monoclinic K$_{3}$TaSnAs$_{4}$ [P2$_{1}$]; HSE06 hybrid DFT; theoretical band gap 1.35 eV
CaC2-II [C2/c]; r2SCAN meta-GGA; volume 16.2 Å³/atom; vs measured: CaC2 (P-1): volume 16.32 Å³/atom (diffraction)